Compound, Symmetry, Case, Method, Remark, Result, observed
Pt3Fe, Cmmm, +1.5% biaxial strain in the (001) plane, DFT-PBEsol, -, volume 14.6 Å^3/atom, unstrained Pt3Fe (Pm-3m): volume = 14.42 Å³/atom (diffraction)
KNa4LiSb2, R-3m, -, DFT-PBEsol, -, harmonic average of the effective mass of holes over crystal directions 0.419 m₀, -
LiScNbS4, P2/m, -, DFT-PBEsol, -, lattice parameter a 6.083 Å; b-axis length 3.471 Å; unit-cell parameter c 6.367 Å; density 3.520 g/cm^3; mean nearest-neighbour (NN) spacing 2.483 Å; β (conventional cell) 106.6 degrees, -
AlMoPt2, Pmm2, -, r2SCAN+SOC, -, DOS near E_F (about ±0.2 eV) 0.540 states/eV per atom; mean Fermi velocity ⟨v_F⟩ 3.517 10⁵ m/s, -
ordered AgGa0.5Al0.5S2, "I-4, No. 82", -, PET-OMAD-S (machine-learned potential), -, E_f -0.64 eV per atom, -
ZrNbSi2, Pmmm, at 2.5 GPa, DFT-PBEsol, without LO-TO splitting, highest optical phonon frequency at Γ 400 cm^-1, -
TiNb3CN3, "P4/mmm, No. 123", +1% equibiaxial strain in (001), DFT-r2SCAN, -, lattice parameter a 4.436 Å; unit-cell parameter c 4.363 Å; density 7.362 g/cm^3; mean nearest-neighbour (NN) spacing 2.182 Å; shortest Nb nearest-neighbour distance 2.182 Å; longest Nb–neighbour distance in the first coordination sphere 2.218 Å, -
Hg2ZnSTe2, "P3m1, No. 156", -, DFT-PBE, -, lowest zone-center optical phonon frequency (negative if imaginary) 19.20 cm^-1, -